Calculations on wurtzite InAs [P6<sub>3</sub>mc] with DFT-PBEsol (remark: doubtful) yield an elastic tensor component C<sub>44</sub> of 20.51 GPa, a ν<sub>VRH</sub> of 0.305, a Vickers hardness (empirical model) of 3.764 GPa, a polycrystalline P-wave velocity of 3.989 km/s, a transverse wave speed c<sub>T</sub> in a polycrystalline solid of 2.113 km/s and a Debye temperature from elastic wave velocities of 231.0 K. Experimentally, InAs (F-43m) has a Poisson's ratio of 0.3, a Knoop hardness of 380 kgf/mm², or 3.73 GPa (25 g load, orientation-dependent), a longitudinal speed of sound of 4.28 km/s and a transverse speed of sound of 2.35 km/s. Experimentally, InAs (sphalerite, F-43m) has a Debye temperature of 262 K (0 K).
With MACE-MPA-0 (machine-learned potential), we obtain for Li<sub>4</sub>CaN<sub>2</sub> [I4<sub>1</sub>/amd] a Voigt–Reuss–Hill shear modulus of 35.55 GPa, an E<sub>Hill</sub> of 89.23 GPa, an elastic tensor component C<sub>11</sub> of 132.4 GPa, an elastic tensor component C<sub>12</sub> of 15.49 GPa, an elastic tensor component C<sub>13</sub> of 30.32 GPa and an elastic tensor component C<sub>33</sub> of 129.8 GPa.
With PW91, we obtain for ordered Sn<sub>0.25</sub>Ge<sub>0.25</sub>Si<sub>0.5</sub>O<sub>2</sub> [P1] (-1.2% isotropic strain within the (001) plane) a m<sub>e</sub>* of 0.62 m₀.
With DFT-PBE, we obtain for Ta<sub>2</sub>NbVO<sub>10</sub> [Pm] (P = 4.5 GPa) a mean atomic volume of 13.4 Å³ per atom.
Calculations on ScY2InO6 [R3] with MACE-MPA-0 (machine-learned potential) yield a Voigt–Reuss–Hill shear modulus of 62.76 GPa, an E<sub>Hill</sub> of 164.4 GPa, an elastic tensor component C<sub>11</sub> of 256.9 GPa, an elastic tensor component C<sub>12</sub> of 132.7 GPa, an elastic tensor component C<sub>13</sub> of 90.03 GPa and an elastic tensor component C<sub>33</sub> of 186.2 GPa.
With rev-vdW-DF2, we obtain for AuBiH<sub>4</sub> [Cmmm] (P = 1 GPa) a distance from Au to its farthest first-shell neighbor of 1.932 Å and a volume strain ε<sub>V</sub> of -1.902 %.
With SevenNet-l3i5 (machine-learned potential), we obtain for WMoC [I-4m2] a bulk modulus B of 236 GPa.
With PET-MAD-S 1.6 (machine-learned potential), we obtain for Sc<sub>2</sub>In<sub>3</sub>AlN<sub>6</sub> [Amm2] (remark: without LO-TO splitting) an ω<sub>max</sub>(Γ) of 630 cm-1.
Calculations on Li<sub>3</sub>TaO<sub>4</sub> [Pmn2<sub>1</sub>] (ε_[001] = +1%, uniaxial) with DFT-PBEsol yield a mean atomic volume of 11.2 Å³ per atom. In experiments on unstrained Li3TaO4 (C2/c), the volume is 9.43 Å³/atom (293 K, diffraction).
With DFT-PBEsol, we obtain for Cd<sub>4</sub>HfSnO<sub>8</sub> [P2/m] (remark: doubtful: it includes the strain energy of another functional's geometry) a formation enthalpy of -1.74 eV/atom.
With DFT (LDA), we obtain for PtPdCo<sub>2</sub> [Pmmm] a net spin moment of 1.11 μB per atom.
With DFT-r2SCAN, we obtain for TiC [Fm-3m] (on the lattice of VC) a bulk modulus B of 426 GPa. As measured, unstrained TiC (cubic, Fm-3m) has a bulk modulus of 242 GPa (polycrystal, 293 K).
Calculations on In2GaSb3 [Imm2] with vdW-DF-cx yield a mean atomic volume of 33.5 Å³ per atom.
With DFT-r2SCAN, we obtain for CoNi<sub>2</sub>Ge<sub>6</sub> [I4/mmm] a calculated band gap of 0.00 eV.
With DFT (LDA), we obtain for a freestanding sheet of Bi<sub>5</sub>SbTe<sub>9</sub> (in-plane strain: -0.5%, biaxial) an E<sub>vac</sub> − E<sub>CBM</sub> of 4.59 eV.
Calculations on SrNi<sub>2</sub>ZrO<sub>6</sub> [P4/mmm] (P = 12 GPa) with MACE-MPA-0 (machine-learned potential) yield a mean atomic volume of 10.3 Å³ per atom.
Calculations on MgAl<sub>2</sub>SnO<sub>6</sub> [R32] with DFT-PBE yield a crystal density of 4.939 g/cc, a mean NN distance of 1.928 Å, a lattice constant a of 5.143 Å, a c-axis lattice parameter of 12.90 Å and a mean distance d<sub>avg</sub> of the 3 nearest atoms from the Sn site of 1.995 Å.
With DFT-PBE, we obtain for NaNCO [R3m] (ε_[0001] = +0.8%, uniaxial) a mean transverse strain ε<sub>trans</sub> of -0.251 %.
Calculations on a sheet of WSSe (+3.2% biaxial strain in its plane) with LAK yield a harmonic average of the effective mass of holes over crystal directions of 1.387 m₀, an E<sub>strain</sub> of 30.88 meV atom⁻¹ and a mean in-plane stress (σ<sub>xx</sub> + σ<sub>yy</sub>)/2 (negative in compression) of 4.736 N/m.
Calculations on CsYSn2O6 [I-42m] with DFT-PBEsol yield a mean atomic volume of 13.5 Å³ per atom.
With DFT-PBE, we obtain for Na<sub>4</sub>TeO<sub>5</sub> [P-1] (P = 4 GPa) a lattice constant a of 5.665 Å, a b of 5.672 Å, a c-axis lattice parameter of 8.487 Å, a crystal density of 4.128 g/cc, a mean NN distance of 2.090 Å and a shortest center-to-vertex distance in the O coordination polyhedron of 1.915 Å. Experiment gives Na4TeO5 (P-1) a = 5.563, b = 5.714, c = 8.462 Å (on the paper's own axes).
With LAK, we obtain for LaMnCo [Imma] (+3% isotropic strain within the (001) plane) an electronic DOS in a window of about ±0.2 eV centered on the Fermi energy of 0.763 states/eV per atom, a spin polarization ratio near the Fermi energy of -41.25 % and a largest local spin magnetic moment μ<sub>spin</sub> of 3.499 Bohr magnetons.
Calculations on Sr<sub>3</sub>Co<sub>2</sub>O<sub>5</sub>Cl<sub>2</sub> [I4/mmm] with revTPSS yield a net spin moment of 0.29 μB per atom.
With PW91, we obtain for quartz (SiO<sub>2</sub>) [P3<sub>2</sub>21] (+1.6% (0001) biaxial strain, out-of-plane dimension fixed) (remark: doubtful: it includes the strain energy of another functional's geometry) an E<sub>strain</sub> of -7.385 meV atom⁻¹.
Calculations on BaTi2SnO6 [P4/mmm] with DFT-PBEsol yield a lattice constant a of 3.940 Å, a c-axis lattice parameter of 7.864 Å, a crystal density of 6.090 g/cc and a mean NN distance of 2.122 Å.
Calculations on a sheet of TiSSe (+1.5% uniaxial strain in its plane, at right angles to a shortest lattice vector) with GFN1-xTB (tight binding) yield an E<sub>strain</sub> of 0.941 meV atom⁻¹ and a uniaxial stress as force per unit width (positive for tension) of 0.604 N/m.
With DFT-PBEsol, we obtain for GeSi<sub>2</sub>O<sub>6</sub> [C222] (ε_[001] = +1.6%, uniaxial) (remark: doubtful) a shortest center-to-vertex distance in the Ge coordination polyhedron of 1.750 Å and a distance from Ge to its farthest first-shell neighbor of 1.750 Å.
Calculations on FePt [Pm-3m] with DFT-PBEsol yield an electronic DOS in a window of about ±0.2 eV centered on the Fermi energy of 1.395 states/eV per atom, a Fermi-surface average of v<sub>F</sub> of 3.145 10⁵ m/s, a spin polarization ratio near the Fermi energy of -80.60 % and a largest local spin magnetic moment μ<sub>spin</sub> of 2.979 Bohr magnetons. Measurements on FePt (P4/mmm) find an ordered moment of 2.8 μB (for Fe).
With DFT-PBEsol, we obtain for TaNb<sub>2</sub>WC<sub>4</sub> [Pmm2] a calculated band gap of 0.00 eV.
With DFT-HSE06, we obtain for Zr3Nb2Cr3N8 [Pm] (on the lattice of Ti3Nb2Cr3N8) a calculated band gap of 0.00 eV.
Calculations on Tl2Cu2SnS4 [Ibam] (+2.4% biaxial strain in the (100) plane, other dimensions held) with DFT-PBEsol yield a mean NN distance of 2.520 Å, a shortest center-to-vertex distance in the S coordination polyhedron of 2.291 Å and a distance from S to its farthest first-shell neighbor of 2.470 Å.
Calculations on PbCd<sub>2</sub>ZnSe<sub>4</sub> [P3m1] (P = 3 GPa) with DFT-PBE yield a lattice constant a of 4.195 Å, a c-axis lattice parameter of 14.93 Å, a crystal density of 5.934 g/cc, a mean NN distance of 2.593 Å, a shortest center-to-vertex distance in the Zn coordination polyhedron of 2.476 Å and a distance from Zn to its farthest first-shell neighbor of 2.504 Å.